Computed values

crystal & space group & case & method & result & experimental value \\
\hline
Ta5N6 & P63/mcm, no. 193 & (0001) in-plane biaxial strain of +2% & PBEsol & unit cell dimension a 5.275 Å; unit cell dimension c 10.22 Å; crystallographic density Dx 13.34 g/cm3; mean distance to the closest neighbouring atom 2.151 Å; shortest center-to-vertex distance in the N coordination polyhedron 2.138 Å; longest N–X distance (X = first-shell neighbor) 2.204 Å & unstrained Ta5N6 (P63/mcm): a = 5.176, c = 10.353 Å (diffraction) \\
Mn2Ag4O5 & Fddd, no. 70 & - & PBE+U & unit cell dimension a 5.832 Å; length of lattice vector b 9.564 Å; unit cell dimension c 21.44 Å & - \\
Mo5W & P4/mmm, no. 123 & - & PBEsol & unit cell dimension a 3.135 Å; unit cell dimension c 9.408 Å; crystallographic density Dx 11.92 g/cm3; mean distance to the closest neighbouring atom 2.714 Å; shortest center-to-vertex distance in the Mo coordination polyhedron 2.712 Å; longest Mo–X distance (X = first-shell neighbor) 2.718 Å & - \\
Heusler InAu2Lu & - & - & PBE & unit cell dimension a 6.934 Å; crystallographic density Dx 13.62 g/cm3; mean distance to the closest neighbouring atom 3.002 Å & a = 6.822 Å (Heusler type, 298 K, cubic cell doubled relative to CsCl cell) \\
SrNiF4 & Cmc21 & - & PBE+U & unit cell dimension a 4.025 Å; length of lattice vector b 14.68 Å; unit cell dimension c 5.673 Å & a = 3.935, b = 14.435, c = 5.653 Å (X-ray diffraction, on the paper's own axes) \\
Ge2BiSbS5 & R3m, no. 160 & uniaxially strained by +1.6% along [0001] & rev-vdW-DF2 & unit cell dimension a 3.856 Å; unit cell dimension c 49.65 Å; crystallographic density Dx 4.956 g/cm3; mean distance to the closest neighbouring atom 2.643 Å; shortest center-to-vertex distance in the S coordination polyhedron 2.526 Å; longest S–X distance (X = first-shell neighbor) 3.004 Å & - \\
SiCO4 & P2, no. 3 & (001) in-plane biaxial strain of +3% & PBEsol & unit cell dimension a 5.100 Å; length of lattice vector b 4.509 Å; unit cell dimension c 7.807 Å; crystallographic density Dx 2.889 g/cm3; mean distance to the closest neighbouring atom 1.446 Å; shortest center-to-vertex distance in the Si coordination polyhedron 1.609 Å & - \\
YSc2N3 & I4/mmm & +1.6% biaxial strain in the (001) plane & r2SCAN & unit cell dimension a 3.353 Å; unit cell dimension c 13.80 Å; crystallographic density Dx 4.727 g/cm3; mean distance to the closest neighbouring atom 2.228 Å; shortest center-to-vertex distance in the Y coordination polyhedron 2.371 Å; longest Y–X distance (X = first-shell neighbor) 2.380 Å & - \\
SnPbCO & P3m1, no. 156 & - & rev-vdW-DF2 & unit cell dimension a 3.665 Å; unit cell dimension c 6.608 Å; crystallographic density Dx 7.647 g/cm3; mean distance to the closest neighbouring atom 2.221 Å & - \\
Ni4ErP4 & I4/m, no. 87 & - & PBE & unit cell dimension a 7.755 Å; unit cell dimension c 4.057 Å & - \\
Ba2SbVO6 & Pm, no. 6 & - & PBEsol & unit cell dimension a 3.993 Å; length of lattice vector b 6.309 Å; unit cell dimension c 7.203 Å; crystallographic density Dx 5.168 g/cm3; mean distance to the closest neighbouring atom 1.999 Å; conventional unit-cell parameter β 105.8 ° & - \\
VTi2ZrSi4 & Pmmm, no. 47 & - & PBE & unit cell dimension a 3.623 Å; length of lattice vector b 4.377 Å; unit cell dimension c 7.609 Å; crystallographic density Dx 4.820 g/cm3; mean distance to the closest neighbouring atom 2.590 Å & - \\
Pb3SSeTe & P3m1, no. 156 & - & PBEsol & unit cell dimension a 4.346 Å; unit cell dimension c 10.64 Å; crystallographic density Dx 8.204 g/cm3; mean distance to the closest neighbouring atom 3.037 Å & - \\
BiLaO3 & R3c, no. 161 & uniaxially strained by -1% along [0001] & PBEsol & unit cell dimension a 6.248 Å; unit cell dimension c 14.68 Å; crystallographic density Dx 7.949 g/cm3; mean distance to the closest neighbouring atom 2.283 Å; shortest center-to-vertex distance in the La coordination polyhedron 2.370 Å; longest La–X distance (X = first-shell neighbor) 2.483 Å & - \\
ordered MnS0.5Se0.5 & P4mm, no. 99 & (001) in-plane biaxial strain of +1.5% & rVV10 & unit cell dimension a 4.033 Å; unit cell dimension c 5.212 Å; crystallographic density Dx 4.327 g/cm3; mean distance to the closest neighbouring atom 2.401 Å; shortest center-to-vertex distance in the Se coordination polyhedron 2.499 Å; longest Se–X distance (X = first-shell neighbor) 2.499 Å & - \\
HfSrO3 & P4/mbm, no. 127 & - & r2SCAN & unit cell dimension a 5.739 Å; unit cell dimension c 4.137 Å; crystallographic density Dx 7.657 g/cm3; mean distance to the closest neighbouring atom 2.181 Å; smallest separation between any hafnium atom and another atom 2.067 Å & HfSrO3 (perovskite): density = 7.74 g/cm³ (from unit-cell volume) \\
MoSeTe & R3m & - & PBE+D3(BJ) & unit cell dimension a 3.393 Å; unit cell dimension c 19.65 Å; crystallographic density Dx 7.691 g/cm3; mean distance to the closest neighbouring atom 2.595 Å; shortest center-to-vertex distance in the Mo coordination polyhedron 2.537 Å; longest Mo–X distance (X = first-shell neighbor) 2.712 Å & - \\
Pb2ZrTiO6 & R3m & -1.6% biaxial strain in the (0001) plane & PBEsol & unit cell dimension a 5.616 Å; unit cell dimension c 14.36 Å; crystallographic density Dx 8.252 g/cm3; mean distance to the closest neighbouring atom 2.053 Å; shortest center-to-vertex distance in the O coordination polyhedron 1.885 Å; longest O–X distance (X = first-shell neighbor) 2.040 Å & - \\
NbZr3C4 & R-3m, no. 166 & - & PBE & unit cell dimension a 3.286 Å; unit cell dimension c 32.24 Å; crystallographic density Dx 6.849 g/cm3; mean distance to the closest neighbouring atom 2.312 Å; shortest center-to-vertex distance in the Nb coordination polyhedron 2.275 Å; longest Nb–X distance (X = first-shell neighbor) 2.275 Å & - \\
Sc3InN4 & P-43m & +1% biaxial strain in the (111) plane & PBE & unit cell dimension a 4.950 Å; crystallographic density Dx 4.187 g/cm3; mean distance to the closest neighbouring atom 2.124 Å; shortest center-to-vertex distance in the N coordination polyhedron 2.111 Å; longest N–X distance (X = first-shell neighbor) 2.211 Å; strain along the (111) plane normal -0.812 % & - \\
NbTa2C3 & Immm, no. 71 & - & PBE & unit cell dimension a 3.168 Å; length of lattice vector b 4.480 Å; unit cell dimension c 9.506 Å; crystallographic density Dx 12.08 g/cm3; mean distance to the closest neighbouring atom 2.234 Å & - \\
cubic Laves phase Cr2Zr & - & - & PBEsol & unit cell dimension a 7.052 Å; crystallographic density Dx 7.395 g/cm3; mean distance to the closest neighbouring atom 2.637 Å & a = 7.207 Å (C15); Cr2Zr (phase not stated): density = 6.8 g/cm³ \\
ordered W0.5Mo0.5 & Amm2, no. 38 & uniaxially strained by -0.75% along [010] & PBEsol & unit cell dimension a 4.454 Å; length of lattice vector b 3.118 Å; unit cell dimension c 13.35 Å; crystallographic density Dx 15.03 g/cm3; mean distance to the closest neighbouring atom 2.714 Å; shortest center-to-vertex distance in the W coordination polyhedron 2.711 Å & - \\
Ti2La3N3O4 & I-4m2, no. 119 & (001) in-plane biaxial strain of -3% & PBEsol & unit cell dimension a 3.787 Å; unit cell dimension c 21.16 Å; crystallographic density Dx 6.768 g/cm3; mean distance to the closest neighbouring atom 2.127 Å; shortest center-to-vertex distance in the La coordination polyhedron 2.367 Å; longest La–X distance (X = first-shell neighbor) 2.932 Å & - \\
PbSiS4 & I-4, no. 82 & - & PBEsol & unit cell dimension a 5.690 Å; unit cell dimension c 9.426 Å; crystallographic density Dx 3.956 g/cm3; mean distance to the closest neighbouring atom 2.193 Å; shortest center-to-vertex distance in the Pb coordination polyhedron 2.536 Å; longest Pb–X distance (X = first-shell neighbor) 2.536 Å & - \\
Sc2GaIn3N6 & Cm & -3% biaxial strain in the (100) plane & PBEsol & unit cell dimension a 14.46 Å; length of lattice vector b 3.126 Å; unit cell dimension c 6.183 Å; crystallographic density Dx 7.167 g/cm3; mean distance to the closest neighbouring atom 2.174 Å; shortest center-to-vertex distance in the In coordination polyhedron 2.198 Å & - \\
GeSi2O6 & C222 & +0.5% uniaxial strain along [100] & r2SCAN & unit cell dimension a 5.144 Å; length of lattice vector b 9.009 Å; unit cell dimension c 5.634 Å; crystallographic density Dx 2.860 g/cm3; mean distance to the closest neighbouring atom 1.623 Å; shortest center-to-vertex distance in the Si coordination polyhedron 1.608 Å & - \\
PtRuS4 & Cmmm, no. 65 & external pressure of 9 GPa & PBEsol & unit cell dimension a 7.338 Å; length of lattice vector b 7.372 Å; unit cell dimension c 3.672 Å; crystallographic density Dx 7.095 g/cm3; mean distance to the closest neighbouring atom 2.269 Å; shortest center-to-vertex distance in the Ru coordination polyhedron 2.249 Å & - \\
rutile WO2 & P42/mnm & - & PBEsol & unit cell dimension a 4.967 Å; unit cell dimension c 2.676 Å; crystallographic density Dx 10.86 g/cm3; mean distance to the closest neighbouring atom 1.969 Å; shortest center-to-vertex distance in the O coordination polyhedron 1.969 Å; longest O–X distance (X = first-shell neighbor) 2.042 Å & WO2 (monoclinic, P21/c): density = 10.8 g/cm³ (298 K) \\
ordered Sn0.5Si2Ge1.5C & Cm, no. 8 & uniaxially strained by -2% along [001] & PBE & unit cell dimension a 12.36 Å; length of lattice vector b 3.597 Å; unit cell dimension c 8.793 Å; crystallographic density Dx 4.565 g/cm3; mean distance to the closest neighbouring atom 2.092 Å; shortest center-to-vertex distance in the Sn coordination polyhedron 2.246 Å & - \\
Mg2Cd2Se3Te & Cm & -1.2% biaxial strain in the (001) plane & PBE & unit cell dimension a 14.41 Å; length of lattice vector b 4.355 Å; unit cell dimension c 7.671 Å; crystallographic density Dx 4.460 g/cm3; mean distance to the closest neighbouring atom 2.641 Å; shortest center-to-vertex distance in the Mg coordination polyhedron 2.582 Å & - \\
CoNi3Si8 & P4/mmm & - & PBE & unit cell dimension a 3.834 Å; unit cell dimension c 10.78 Å; crystallographic density Dx 4.818 g/cm3; mean distance to the closest neighbouring atom 2.329 Å & - \\